MnO5V2 (Cmcm, orthorhombic), start: HSE06 / spin-polarised G₀W₀@HSE06 (with r2SCAN+U's spin-orbit coupling added) / G0W0(HSE06) quasiparticle gap including SOC: 4.25 eV / exchange splitting of the conduction band minimum from G0W0 on top of HSE06 including spin-orbit coupling: 0.00 eV / energy of the lowest unoccupied d state above the CBM (G0W0 on HSE06, with SOC): 0.00 eV
Li2S3Sb (P-1, triclinic) / r2SCAN / incompressibility: 18 GPa
CoGa2Hf6 (P-62m, hexagonal) / r2SCAN / modulus of elasticity in shear: 68 GPa / elastic modulus: 173 GPa
S2Tl3(010) surface (Pm, monoclinic) / r2SCAN+rVV10 / γ_surf: 0.47 J m⁻²
FeTiO3 (P-1) / spin-polarised G₀W₀@HSE06 (with r2SCAN+U's spin-orbit coupling added) / exchange splitting of the conduction band minimum from G0W0 on top of HSE06 including spin-orbit coupling: 0.00 eV / G0W0(HSE06) quasiparticle gap including SOC: 2.49 eV / energy of the lowest unoccupied d state above the CBM (G0W0 on HSE06, with SOC): 0.00 eV
ClNSr2 (R-3m, rhombohedral) / r2SCAN / formation energy per atom: -1.68 eV/atom
Ba4O11Ta4 (P4/mmm, tetragonal) / r2SCAN / total magnetic moment per atom: 0.00 μB/atom
CHfZr (C2/m, monoclinic) / the RPA on the bulk modulus (on r2SCAN's orbitals) / RPA bulk modulus: 140 GPa
SSeZn2(112) surface (P-4m2, tetragonal) / r2SCAN / ionisation energy: 6.10 eV
Cu4GaNi15 (P4/mmm, tetragonal) / r2SCAN / total magnetic moment per atom: 0.40 μB/atom
CoO6Y3 (Cmc2_1, orthorhombic) / HSE06 / calculated minimum vertical gap between the valence and conduction bands: 3.35 eV / density: 5.30 g/cm^3 / energy relative to competing phases: 24 meV atom⁻¹
AlFeMn2(110) surface (Imm2, orthorhombic) / r2SCAN / work function φ: 4.16 eV
ZnIn2Se4 (I-4) / r2SCAN+rVV10 / incompressibility: 38 GPa
Mn7Fe (Im-3m) / r2SCAN / density: 6.67 g/cm^3 / energy relative to competing phases: 53 meV atom⁻¹ / cohesive energy of the solid: 3.36 eV/atom / density of states at the Fermi level: 0.94 per eV per atom
rhombohedral BaO3Ti / r2SCAN / mean atomic volume: 13.0 Å³/atom [observed: volume 12.84 Å³/atom (diffraction)]
OSr2Te (P4/nmm, tetragonal) / HSE06 / calculated Eg: 1.78 eV
Co21Ge2B6 (Fm-3m), (100) surface / r2SCAN / γ_surf: 2.30 J m⁻²
L12 Co3Ta (Pm-3m, cubic) / r2SCAN / modulus of elasticity in shear: 91 GPa / elastic modulus: 243 GPa
C4NbTi4 (I4/m, tetragonal) / r2SCAN+DMFT at 600 K with a fixed double counting, paramagnetic / PM-state E_gap (DMFT): 0.0 eV / correlation-induced mass enhancement calculated with DMFT: 1.10 / electronic specific heat coefficient γ per formula unit from dynamical mean-field theory: 9.0 mJ/(mol K²) / largest unscreened (instantaneous) local moment along one axis within DMFT: 1.69 μ_B / largest dynamically screened local magnetic moment along a single axis in the paramagnetic phase (DMFT): 0.10 μ_B
Al2GaTi3 (P4/mmm, tetragonal) / r2SCAN / formation energy per atom: -0.47 eV/atom
HfZr3N (Pmn21) / r2SCAN / formation energy per atom: -0.82 eV/atom
Co3O8Rb8 (I-4, tetragonal) / r2SCAN (remark: the magnetic order is undecided) / site magnetic moment (max.): 2.62 μ_B / volume magnetization μ0M: 0.32 T / E(lowest non-FM order) − E(FM): 0.0 meV per magnetic atom
CoK2Pt2S4 (C2/m, monoclinic) / r2SCAN+U / modulus of elasticity in shear: 9 GPa / elastic modulus: 24 GPa
chalcopyrite AlLiTe2 / AFQMC on cohesion (against r2SCAN+rVV10) / AFQMC correction to E_coh: -0.04 eV/atom
FeNdRu (Imma, orthorhombic) / r2SCAN+DMFT at 600 K with a fixed double counting (remark: 4f levels left out; 4f moments left out) / share of the density of states projected onto magnetic ions at the poorer gap edge in dynamical mean-field theory (0 if there is no gap or a wide band sets it): 0.00 % / average long-lived magnetic moment of the Fe atoms from DMFT: 1.86 μ_B
Pr2Mn2Co15 (R-3m) / PBEsol+DMFT at 600 K with a fixed double counting, paramagnetic (remark: 4f levels left out; 4f moments left out) / PM-state E_gap (DMFT): 0.0 eV / largest unscreened (instantaneous) local moment along one axis within DMFT: 3.54 μ_B / largest dynamically screened local magnetic moment along a single axis in the paramagnetic phase (DMFT): 3.33 μ_B
Au2BaCd5 (Immm, orthorhombic) / r2SCAN / incompressibility: 55 GPa
Er4RhTe3 (P2/c, monoclinic) / r2SCAN+rVV10 / formation energy per atom: -1.37 eV/atom
CdO3V (Pnma, orthorhombic), u: 9.0, double counting: following, bands: pbesol, kelvin: 600 / PBEsol+DMFT at 600 K with U = 9 eV / share of the density of states projected onto magnetic ions at the poorer gap edge in dynamical mean-field theory (0 if there is no gap or a wide band sets it): 80 %
ScTi5N6 (C2/m) / r2SCAN / modulus of elasticity in shear: 196 GPa / elastic modulus: 476 GPa
Ti3GaC2 (P63/mmc), (10-11) surface / r2SCAN / γ_surf: 2.30 J m⁻²
α-NaAlO2 (R-3m) / r2SCAN / incompressibility: 150 GPa